trigonal Au₂Ge₂ScY (P3m1), under biaxial strain of +1.6% in the (0001) plane, other dimensions fixed / MS-B86bl (remark: doubtful: the average over energy may be far from the value at the Fermi level itself, and can even change the other way) / DOS near EF (about ±0.2 eV) 0.236 states/eV per atom
hexagonal RhRu₂ (P-6m2) / vdW-DF3-opt1 / DOS near EF (about ±0.2 eV) 0.951 states/eV per atom
orthorhombic SeSnSrTe (Pmm2) / hybrid DFT (HSE06) / lattice constant a 4.462 Å / b lattice parameter 6.334 Å / length of lattice vector c 4.755 Å / theoretical density 5.101 g/cc / average nearest-neighbor distance 3.015 Å
trigonal N₂TaTi (P31m) / SevenNet-0 (machine-learned potential) / single-crystal elastic constant C44 78.74 GPa / Poisson's ratio (Hill) 0.367 / polycrystalline P-wave velocity 6.113 km/s / aggregate shear-wave velocity VS 2.803 km/s / θD from elastic constants 422.0 K
cubic Co₃Rh (Pm-3m) / DFT-PBEsol (remark: without LO-TO splitting) / highest optical phonon frequency at Γ 231 cm^-1
tetragonal GeS₄Si₃Ta₄ (I-42m) / TM / DOS near EF (about ±0.4 eV) 0.414 states/eV per atom
triclinic Ca₂Ge₃O₁₀Si (P-1) / DFT-PBEsol / polycrystalline P-wave velocity 7.041 km/s / aggregate shear-wave velocity VS 3.901 km/s / θD from elastic constants 582.6 K
tetragonal PtSrTe (I4₁md), using the BaPtTe cell parameters / DFT (r2SCAN) (remark: without LO-TO splitting) / highest optical phonon frequency at Γ 154 cm^-1
trigonal C₂GeSi (P3m1) / hybrid DFT (HSE06) (remark: doubtful: it includes the strain energy of another functional's geometry) / enthalpy of formation 0.7 eV per atom
trigonal Cu₃S₂Tl (P-3m1) / HLE16 / mh* (harmonic average over directions) 1.643 m_0
hexagonal Ca₄ClIN₂ (P-6m2) / TPSSh / theoretical direct band gap 3.294 eV
monoclinic HgMg₂SeTe₃Zn (Cm) / DFT (r2SCAN) / enthalpy of formation -0.7 eV per atom
rhombohedral AlCuY₄Zn₂ (R-3m) / DFT (r2SCAN) / enthalpy of formation -0.4 eV per atom
trigonal Ba₂Cl₂S (P-3m1) / rVV10 / electron effective mass 0.64 m_0
tetragonal BeGeK₂Te₄ (I-4), under biaxial strain of +3% in the (001) plane, other dimensions fixed / DFT (LDA) / energy difference ΔE with respect to the unstrained lattice 11.82 meV per atom / mean in-plane stress (negative in compression) 1.955 GPa
rhombohedral AlO₃Sc (R-3) / TM / electron effective mass 2.53 m_0
Y4P3Se (I4/mmm) / DFT (r2SCAN) / lattice constant a 5.695 Å / length of lattice vector c 11.40 Å / theoretical density 4.740 g/cc / average nearest-neighbor distance 2.817 Å
tetragonal As₄BeCdSn₂ (I-4) / DFT (r2SCAN) / electron effective mass 0.05 m_0
rutile-type IrO₂, uniaxially strained by +2% along [100], zero transverse strain / r2SCAN+SOC / DOS near EF (about ±0.2 eV) 0.466 states/eV per atom / energy difference ΔE with respect to the unstrained lattice 4.348 meV per atom / σ_uniaxial (tensile > 0) 6.438 GPa
orthorhombic N₃Sc₂Zr (Immm), uniaxially strained by -1% along [010] / DFT (r2SCAN) / DOS near EF (about ±0.2 eV) 0.185 states/eV per atom / energy difference ΔE with respect to the unstrained lattice 1.618 meV per atom / σ_uniaxial (tensile > 0) -4.604 GPa
AuSn2 (R-3m) / DFT (r2SCAN) / average volume per atom 25 A^3/atom [observed: AuSn2 (Pbca): volume 23.72 Å³/atom (diffraction)]
monoclinic Al₄InPSb₄ (Cm) / DFT-PBEsol (remark: doubtful) / mh* (harmonic average over directions) 0.175 m_0
rhombohedral BiKTe₂ (R3m), pressurized to 3 GPa / DFT-PBEsol / softest optical mode frequency at q = 0 (negative if unstable) 78.89 cm^-1 / orientationally averaged electronic relative permittivity εr,∞ 11.95 / directionally averaged long-wavelength refractive index 3.457
cubic AuCu₄Lu (F-43m) / mBEEF / enthalpy of formation -0.4 eV per atom
orthorhombic AgIr₂Y₂ (Immm) / N12 / enthalpy of formation -0.5 eV per atom
rhombohedral HgO₆Pb₂Zn (R3) / HSE12+SOC / average volume per atom 13 A^3/atom
monoclinic Ag₂Cu₃Ir (P2/m) / BLYP / average volume per atom 15 A^3/atom
Ti2Sn (P63/mmc) / PET-OMat-S (machine-learned potential) / softest optical mode frequency at q = 0 (negative if unstable) 48.13 cm^-1
hexagonal HgSiSr (P6₃/mmc) / hybrid DFT (HSE06) / bulk elastic modulus 50 GPa
tetragonal AgAuPtY (I-4m2), uniaxially strained by -0.5% along [001] / hybrid DFT (HSE06) / theoretical energy gap 0.0 eV
rhombohedral Ga₃ZnZr₂ (R-3m) / hybrid DFT (HSE06) / DOS near EF (about ±0.2 eV) 0.411 states/eV per atom
anatase-type O₂Zr / hybrid DFT (HSE06) / theoretical direct band gap 5.825 eV [observed: O2Zr (monoclinic, P21/c): smallest direct gap 5.3 eV (electron energy loss spectroscopy)]